Crystal; Space group; Case; Theory; Result; observed
C6H4Br2O2Se; Pc, #7; -; HSE06+D3; atomic volume 14.6 Å3/atom; volume = 13.96 Å³/atom (120 K, diffraction)
Rh-Ni-Zn-Ga compound RhNiZnGa; F-43m, #216; -; OFR2; atomic volume 12.5 Å3/atom; -
Ir21B6Sn2; Fm-3m; -; DFT-PBEsol; formation energy per atom -0.08 eV atom⁻¹; -
RhCu4Al5; C2/m; -; HISS; atomic volume 14.0 Å3/atom; -
C12H10CuN12; P-1, #2; ε_biax = +1.5% in the (001) plane; rVV10; net spin moment 0.03 μB/atom; -
Cu-Co-Al compound Cu2CoAl4; P4/mmm, #123; -; DFT (r2SCAN); B_0 134 GPa; -
Co-Ru compound Co4Ru5; I4/mmm, #139; uniaxial [110] strain of +1%; DFT-PBEsol; "N(E) within ~0.2 eV of E_F 1.230 states/eV per atom; strain energy 1.300 meV atom⁻¹; axial stress under uniaxial loading (tensile positive) 3.587 GPa"; -
Cr-Pt compound CrPt; Pmma, #51; -3% (001) biaxial strain, out-of-plane dimension fixed; DFT-PBEsol; "N(E) within ~0.4 eV of E_F 0.777 states/eV per atom; highest spin magnetic moment among all atomic sites 1.010 μB; strain energy 48.80 meV atom⁻¹; avg. in-plane stress (+ = tension) -21.38 GPa"; unstrained CrPt (CuAu (L1_0) type, P4/mmm): ordered moment = 2.24 μB (for Cr, 298 K, neutron diffraction)
La2Pd3ZnSb4 (lanthanum palladium zinc antimonide); P-4m2, #115; keeping the La2Ni3ZnSb4 lattice; DFT (r2SCAN); calculated bandgap energy 0.00 eV; -
HfNb3O6 (hafnium niobium oxide); R-3, #148; -; hybrid DFT (HSE06); calculated bandgap energy 2.01 eV; -
ordered In0.25Al0.75P0.75Sb0.25; Pmm2, #25; uniaxial [001] strain of +2%; rev-vdW-DF2; atomic volume 24.4 Å3/atom; -
Ru-Pt-Al compound RuPtAl2; P4/mmm, #123; -; vdW-DF2; B_0 169 GPa; -
Ag4TeSe5; I4/m; -; r2SCAN+D3(BJ); N(E) within ~0.2 eV of E_F 0.502 states/eV per atom; -
Ni-Pt-Cu-Al compound Ni2PtCu4Al3; P3m1, #156; at p = 16 GPa; SG4; atomic volume 12.5 Å3/atom; -
Cs3Rb2CuSbAs; R3m, #160; -; hybrid DFT (HSE06); "crystallographic density D_x 4.263 g/cm³; average nearest-neighbor distance ⟨d_NN⟩ 3.214 Å; cell parameter a 6.272 Å; cell parameter along the c axis 28.47 Å; average distance from the As site to its first coordination shell 2.321 Å"; -
Re3S4Te2; P3m1, #156; -; r2SCAN+D3(BJ); "crystallographic density D_x 8.376 g/cm³; average nearest-neighbor distance ⟨d_NN⟩ 2.494 Å; cell parameter a 3.321 Å; cell parameter along the c axis 19.55 Å; mean bond length between the Re site and its 6 nearest neighbours 2.495 Å"; -
Sr2SnO4 (strontium tin oxide); I4/mmm, #139; at p = 15 GPa; hybrid DFT (HSE06); calculated bandgap energy 5.44 eV; Sr2SnO4 (Cmce) at ambient pressure: optical gap = 4.6 eV (roughly, at an unstated temperature, by optical absorption)
Sc-Ag-Zn compound Sc3AgZn2; P-3m1, #164; -; MS-B86bl; N(E) within ~0.2 eV of E_F 0.746 states/eV per atom; -
Ti12CO3N2; Cmm2, #35; at p = 5 GPa; DFT (r2SCAN); "cell parameter a 6.942 Å; cell length b 6.950 Å; cell parameter along the c axis 9.008 Å; crystallographic density D_x 5.062 g/cm³; average nearest-neighbor distance ⟨d_NN⟩ 2.045 Å; shortest Ti–X distance (X in the first shell) 2.022 Å"; -
NaAg3HfS4 (sodium silver hafnium sulfide); P-43m, #215; -; MACE-MPA-0 (machine-learned potential); "VRH shear modulus G 14.94 GPa; isotropic Young's modulus in the Voigt–Reuss–Hill (VRH) scheme 38.82 GPa; elastic stiffness coefficient c11 57.19 GPa; elastic stiffness coefficient c12 19.61 GPa; elastic stiffness coefficient c44 12.82 GPa; Hill-averaged Poisson ratio 0.299"; -
Sn3S2Te4; P3m1, #156; uniaxial [11-20] strain of +4.5%, laterally clamped; r2SCAN+D3(BJ); "N(E) within ~0.2 eV of E_F 0.186 states/eV per atom; axial stress under uniaxial loading (tensile positive) 2.983 GPa"; -
PbNb2O2F8; P-1; -; r2SCAN+rVV10; formation energy per atom -3.13 eV atom⁻¹; -
Ti-Mo compound Ti7Mo6; R-3m, #166; -; DFT-PBEsol; N(E) within ~0.4 eV of E_F 1.070 states/eV per atom; -
Pb2HfNbO6 (lead hafnium niobium oxide); Fm-3m, #225; -; rSCAN; N(E) within ~0.2 eV of E_F 0.431 states/eV per atom; -